Compound, Symmetry, Case, Functional, Remark, Result, measured
monoclinic Ti₆CN₅(100) slab, "C2/m, no. 12", slab thickness = 13.6 Å, GGA-PBE, -, work function 3.02 eV, -
TlGaSe2, P-6m2, "neutral H interstitial, 32-atom cell", LDA, -, computed gap between filled and empty levels 0.000 eV, -
rhombohedral PbCdTe₂, "R-3m, no. 166", -, GGA-PBEsol, -, elastic constant C44 23.76 GPa, -
monoclinic Li₂GeSe₂S, "Cc, no. 9", -, PET-MAD-S 1.6 (machine-learned potential), -, shear modulus (Hill average) 14.54 GPa; Young's modulus (Hill average) 37.94 GPa; highest zone-centre vibration of the computed cell 383.1 cm⁻¹; energy of mixing from Li2GeS3 and Li2GeSe3 in the Cc structure 19.16 meV/atom, -
WMoCSi, Pmm2, "N substituting for C, under +0.5% of biaxial strain in the (100) plane (on the ordered crystal's own axes), 12.5% N", GGA-PBE, -, lattice constant a 2.928 Å; lattice constant b 3.075 Å; lattice constant c 5.801 Å; mean distance from the doped site to its 6 nearest neighbours 2.236 Å; change in volume per atom -0.207 %, -
SnGe4Se2Te3, Cm, "(010) surface, 8.2 Å film", GGA-PBE, -, electron affinity 3.98 eV, -
L12 TaIr₃, "Pm-3m, no. 221", -, GGA-PBE, -, lattice constant a 3.923 Å; density 20.84 g/cm³; mean distance to the nearest neighbour 2.774 Å; shortest distance between two atoms 2.774 Å, "a = 3.886 Å (diffraction), density 20.6 g/cm³ (approximate)"
Ca2Y2CAs2, P-6m2, "neutral H interstitial, 28-atom cell, from the pure elements", PET-MAD-S 1.6 (machine-learned potential), -, formation energy -0.92 eV, -
orthorhombic AlB₂P₂As, "Imm2, no. 44", "Si replacing Al, 1/5 substitution", GGA-PBE, doubtful: it includes the strain energy of another functional's geometry, substitution energy 1.12 eV, -
TaNbN, Cm, -, GGA-PBEsol, "doubtful: the average over energy may be far from the value at the Fermi level itself, and can even change the other way", density of states within about 0.4 eV of the Fermi level 0.386 states/eV per atom, -
fcc nickel, -, -, GGA-PBE, -, elastic constant C44 128.2 GPa; largest spin moment on one atom 0.649 μB; Poisson's ratio (Hill average) 0.294; longitudinal speed of sound in a polycrystal 5.994 km/s; transverse speed of sound in a polycrystal 3.236 km/s; elastic Debye temperature 485.4 K, "C44 124.7 GPa (single crystal, 293 K, adiabatic), ordered moment 0.6 μB (fcc, for Ni, 0 K, neutron diffraction), Poisson's ratio 0.31 (fcc, 298 K), longitudinal speed of sound 6.04 km/s (polycrystal, 295 K), transverse speed of sound 3 km/s (isotropic), Debye temperature 375 K (fcc)"
rock-salt TiC, Fm-3m, -, GGA-PBE, -, density of states within about 0.2 eV of the Fermi level 0.150 states/eV per atom, -